First-principles data

With SG4, we obtain for Ge (Cmmm, #65) a volume of 18 Å^3/atom. As measured, Ge (Fd-3m) has a volume of 22.63 Å³/atom (298 K, diffraction).
With rVV10, we obtain for NbWS4 (P2/m) a volume of 19 Å^3/atom.
Calculations on MgB2SeS3 (Cm, #8) (+1.5% biaxial strain in the (100) plane) with PET-OMat-S+D3(BJ) (machine-learned potential) yield a volume of 18 Å^3/atom.
With SevenNet-0 (machine-learned potential), we obtain for BaPtAu4 (Cmmm, #65) (at 1 GPa) a volume of 22 Å^3/atom.